Nd₂O₂S in P-3m1, on the lattice of Nd2O2Se | GGA-PBEsol | magnetic moment per atom 1.20 μB per atom
In4AsN3 in P-43m | GGA-PBE | length of lattice vector a 5.326 Å | theoretical density 6.335 g/cc | mean nearest-neighbour (NN) spacing 2.279 Å | shortest N–X distance (X in the first shell) 2.244 Å | d_max from N to its first coordination shell 2.244 Å
HfZrCN in R3m, -2.25% biaxial strain in the (0001) plane | PET-OMAD-S (machine-learned potential) | strain energy per atom 17.90 meV per atom | avg. in-plane stress (+ = tension) -10.89 GPa
Cu₅Ni₄Co in P-6m2, at 10 GPa | GGA-PBEsol | calculated E_g 0.00 eV
tetragonal NbNaO₃ in P4/mbm, +1% biaxial strain in the (100) plane, other dimensions held | GGA-PBEsol (remark: doubtful) | directional harmonic mean hole mass ⟨1/m_h*⟩⁻¹ 1.647 mₑ
VTi₂HfO₈ in Cm, +3% biaxial strain in the (001) plane | GGA-PBEsol | maximum atom-resolved spin moment 0.699 μ_B
Cr₂In₂Cs₂O₇ in P-31m | PBE+U | length of lattice vector a 5.556 Å | c 7.402 Å
SnKClI₂ in P4/mmm, at 4 GPa | LAK | cell volume per atom 37.5 Å³ per atom
diamond-cubic Ge | GGA-PBEsol | Voigt-Reuss-Hill Poisson ratio ν_VRH 0.218 | empirical-model Hv 7.168 GPa | polycrystalline P-wave velocity 5.012 km s⁻¹ | v_t (polycrystal) 3.008 km s⁻¹ | Debye temperature derived from elastic moduli 348.4 K [measured: Poisson's ratio 0.278 (cubic), microindentation hardness 800 kgf/mm² (single crystal), longitudinal speed of sound 5400 m/s (low frequency), transverse speed of sound 3.207 km/s (cubic, 0 K), Debye temperature 360 K (approximate value)]
hexagonal BN, +2% uniaxial strain along [1-100] | rev-vdW-DF2 | cell volume per atom 9.1 Å³ per atom [measured: unstrained BN (P63/mmc): volume 9.04 Å³/atom (diffraction)]
Mg4SnGeSi2O12 in P1, +2% biaxial strain in the (100) plane | DFT-LDA (remark: doubtful) | directional harmonic mean hole mass ⟨1/m_h*⟩⁻¹ 4.059 mₑ
NbScO₄ in P-4m2 | rSCAN | cell volume per atom 10.5 Å³ per atom